Simulation summary

According to SevenNet-l3i5 (machine-learned potential), ZrGe5N8 [R-3m, No. 166] has a cell volume per atom of 11 Å3/atom. According to SevenNet-l3i5 (machine-learned potential), Mg4GeSiO8 [P3m1, No. 156] (remark: without LO-TO splitting) has a highest optical phonon frequency at Γ of 911 1/cm. According to PBE+D3(BJ), PtSSe [C2/m, No. 12] (-2.4% biaxial strain in the (001) plane) has an energy relative to the unstrained structure of 14.51 meV per atom and an average of the two in-plane principal stresses (tension taken as positive) of -5.601 GPa. According to HSE06@PBE, MgZn2O3 [R3] (at 10 GPa) has a computed min. direct gap of 3.535 eV. Experiment gives MgZn2O3 (alloy, P63mc) a band gap of 3.99 eV (film, optical transmission). According to PET-OMat-S (machine-learned potential), Fe3Ni2Co [P3m1, No. 156] has a ΔEf of 0.0 eV per atom. At the GGA-PBEsol level, a two-dimensional (2D) nanosheet of Zr2Se3Te (remark: doubtful: the gap is so narrow that the bands may be inverted) shows an electron effective mass m* of 0.67 m_0. According to GGA-PBEsol, Y2NiO4 [I4/mmm, No. 139] has a density of states N(E) averaged over approximately EF ± 0.2 eV of 0.230 states/eV per atom, a DOS spin polarization near EF of -58.33 % and a maximum spin magnetic moment on a single atom of 0.423 μ_B. At the GGA-PBEsol level, Ti3VO8 [P63mc] shows a maximum spin magnetic moment on a single atom of 0.635 μ_B and an E_rel vs. Cmmm (form 1) of 83.39 meV per atom. At the TPSS level, TaWS4 [P-6m2, No. 187] (remark: doubtful: it includes the strain energy of another functional's geometry) shows a ΔEf of -0.9 eV per atom. At the GGA-PBEsol level, Sn3Cu5 [P-6m2, No. 187] (on the lattice of Cu5Co3) shows a density of states N(E) averaged over approximately EF ± 0.2 eV of 0.262 states/eV per atom. At the GGA-PBEsol level, VMnC2 [P-6m2, No. 187] shows a ΔEf of -0.2 eV per atom. At the GGA-PBEsol level, tin [P63/mmc, No. 194] (remark: without LO-TO splitting) shows a highest optical phonon frequency at Γ of 188 1/cm. When Sn (β-Sn, I41/amd) is measured, the highest zone-centre phonon is 132.5 cm⁻¹ (Γ5 mode, neutron scattering). According to GGA-PBE, ZnMgO2 [Pmn21, No. 31] (+1.6% biaxial strain in the (001) plane) has a lowest zone-center optical phonon frequency (negative if imaginary) of 115.1 1/cm, an average ε∞ of 3.749 and a long-wavelength index of refraction (isotropic average) of 1.936. At the r²SCAN level, a two-dimensional (2D) nanosheet of Sb2SeTe2 (-0.75% uniaxial strain along a shortest lattice vector) shows a mh* (harmonic average over directions) of 0.283 m_0, an energy relative to the unstrained structure of 0.339 meV per atom and a uniaxial stress (tension positive) of -0.465 N/m. At the DFT-LDA level, NbTaTe4 [P-6m2, No. 187] (+2% biaxial strain in the (0001) plane, other dimensions held) shows a density of states N(E) averaged over approximately EF ± 0.2 eV of 1.005 states/eV per atom. At the PBE+D3(BJ) level, 3R-tungsten disulfide [R3m, No. 160] shows a length of lattice vector a of 3.157 Å, a lattice constant c of 18.12 Å, a ρ of 7.894 g cm⁻³, an average nearest-neighbor distance of 2.407 Å, a shortest W–X distance (X in the first shell) of 2.407 Å and a distance from W to its farthest first-shell neighbor of 2.408 Å. Experiment gives it a = 3.162, c = 18.35 Å (3R) and a density of 7.73 g/cm³ (3R).